Computed values

Formula; Symmetry; Case; measured; Theory; Result
wurtzite ZnSe; P63mc, hexagonal; (10-10) slab, 10.5-Å-thick slab; ZnSe (cubic, F-43m): electron affinity = 4.09 eV; PBE; E_vac − E_CBM 4.04 eV
Fe3Co2Ni; P-3m1, trigonal; (11-20) slab, 4.0-Å-thick slab; -; PBE; surface energy σ 2.04 J/m2
Au2Cu3; C2/m, monoclinic; -; -; PBEsol; electronic density of states near the Fermi level (within about 0.2 eV) 0.273 states/eV per atom
Ag2CuSn; Pmn21; (100) surface, 9.2 Å film; -; PBEsol; calculated bandgap 0.00 eV
Ta3NbS8; Pmm2; P substituting for S (site 1 of 4), 1 in 16; -; PBE+D3(BJ); substitutional energy 1.88 eV
HfO2; P42/nmc, tetragonal; (100) slab, 8.9-Å-thick slab; -; PBE; VBM depth below vacuum 5.09 eV
HfZr4C2N3; Cm, monoclinic; B incorporated on the C sublattice (B(C)) (site 1 of 2), 1/6 substitution; -; PBEsol; substitutional energy 1.08 eV
1T-CrTe2; -; -; saturation moment per atom = 0.7 μB (magnetisation); LDA; net magnetic moment μ 0.83 μB/atom